First-principles data

## GaB4P5 (Imm2, #44), at 0.5 GPa
MACE-MPA-0 (machine-learned potential) results
mean atomic volume: 12.9 Å^3/atom

## CdZnS2 (P63mc, #186)
PBE0@PBE results
calculated lowest direct bandgap: 3.166 eV

## wolframite NiWO4, -2.4% uniaxial strain along [001]
mBJ results
net spin moment: 0.33 Bohr magnetons per atom

## orthorhombic Ba2In2O5, -1% uniaxial strain along [100]
PET-OMat-S (machine-learned potential) results
mean atomic volume: 17.7 Å^3/atom
observed: unstrained Ba2In2O5 (Ima2): volume = 16.97 Å³/atom (diffraction)